Calculated properties

Calculations on RhTa₄ [No. 87] with r²SCAN yield a V/N of 17.1 Å^3/atom.
Calculations on Ag₄TiMg [No. 65] with r2SCAN+SOC yield a V/N of 17.1 Å^3/atom.
Calculations on ordered SrMgAg₂Al₀.₅In₁.₅ [No. 8] with PET-MAD-S 1.6 (machine-learned potential) yield a V/N of 24.1 Å^3/atom.
Calculations on ordered In₀.₆Al₀.₄P₀.₈As₀.₂ [No. 160] with PBEsol yield a V/N of 23.8 Å^3/atom.
Calculations on CuKF₂ [No. 166] with HSE06 yield a V/N of 21.6 Å^3/atom.
Calculations on CoSi₂ (cobalt disilicide) [No. 64] with PET-OMat-S (machine-learned potential) yield a V/N of 12.5 Å^3/atom. Experiment gives CoSi2 (Fm-3m) a volume of 12.87 Å³/atom (diffraction).
With r²SCAN, we obtain for Ni₂B (dinickel boride) [No. 140] (-1.2% uniaxial strain parallel to [001]) a V/N of 8.5 Å^3/atom. As measured, unstrained Ni2B (I4/mcm) has a volume of 8.82 Å³/atom (diffraction).
With AM05, we obtain for Li₂SrGeS₂Se₂ [No. 5] a V/N of 22.8 Å^3/atom.
Calculations on InPdMg₄ [No. 97] with rMS-RPBEl yield a V/N of 21.4 Å^3/atom.
Calculations on LaFClI [No. 160] (biaxial ε_∥ = +0.75%, (0001) plane) with PBEsol+D3 yield a V/N of 26.2 Å^3/atom.
Calculations on In₄ZnSb₄S [No. 160] with r2SCAN+rVV10 yield a V/N of 31.9 Å^3/atom.
With PET-OMAD-S (machine-learned potential), we obtain for Ca2Mg3InZn4 [C222] a V/N of 21.7 Å^3/atom.